[GW (G₀W₀@HSE06)] ZnBa₃Se₄ (R-3c), +0.8% uniaxial strain along [0001]: E_onset (α = 10 μm⁻¹) = 3.888 eV, reflectance (589 nm) = 15.30 %, n at 589 nm = 2.285, k at 589 nm = 0.000, n at 193 nm = 2.797, k at 193 nm = 1.520
[DFT-r2SCAN] Sn₇Gd₃ (Cmmm): average volume per atom = 26.4 Å³/atom [expt.: volume 25.91 Å³/atom (diffraction)]
[DFT-r2SCAN] RuYbO₃ (Pnma) (remark: doubtful): density of states N(E) averaged over approximately EF ± 0.4 eV = 0.594 states/eV per atom, electron spin polarization in an energy window around EF = -93.10 %
[DFT-HSE06] SnLa₂SrO₆ (R3), +1% biaxial strain in the (0001) plane (remark: doubtful): harmonic average of the effective mass of holes over crystal directions = 1.603 m₀
[r2SCAN+rVV10] Ag₂MgGeSe₄ (P1): median of the optical transition energies = 4.432 eV
[rVV10] C₅H₁₀N₂NiO₈ (P-1), at 4 GPa (remark: doubtful: the cell isn't fully relaxed): average volume per atom = 8.2 Å³/atom [expt.: C5H10N2NiO8 (P-1) at ambient pressure: volume 9.37 Å³/atom (200 K, diffraction)]
[N12] KHF2 (R-3m): average volume per atom = 17.0 Å³/atom [expt.: KHF2 (I4/mcm): volume 13.68 Å³/atom (diffraction)]
[DFT-HSE06] Ta₂MgS₄ (Imm2), at 4 GPa: longest center-to-vertex distance in the Mg coordination polyhedron = 2.569 Å, volume change = -3.570 %
[DFT-PBEsol] W4Ni (I4/m), -2% biaxial strain in the (001) plane: computed band-gap energy = 0.00 eV
[DFT-r2SCAN] Sr6AgIn (I4/mmm), +1.5% uniaxial strain along [110], other dimensions held: avg. NN distance rNN = 3.629 Å, minimum first-shell coordination distance d_min of Ag = 3.470 Å, longest center-to-vertex distance in the Ag coordination polyhedron = 3.470 Å
[revTPSS] ZnMgPb₂Se₄ (Pmmm): density of states N(E) averaged over approximately EF ± 0.2 eV = 0.153 states/eV per atom
[rev-vdW-DF2] In₂B₃N₄As (Imm2), +1.5% biaxial strain in the (001) plane: average volume per atom = 11.9 Å³/atom
[DFT-PBEsol] Cu₂ScYO₄ (P-3m1), -2.4% biaxial strain in the (0001) plane: electron effective mass = 0.91 m₀
[OFR2] Mo₂V (I4/mmm): density of states N(E) averaged over approximately EF ± 0.2 eV = 0.512 states/eV per atom, ⟨vF⟩ = 6.859 10⁵ m/s
[PET-OMat-S (machine-learned potential)] Pt₄MgCa₂Ge₃ (P-4m2), -3% biaxial strain in the (110) plane: average volume per atom = 19.2 Å³/atom
[DFT-HSE06] GaInMgSiO₆ (R3): computed Eg^dir = 4.877 eV, harmonic average of the effective mass of holes over crystal directions = 1.667 m₀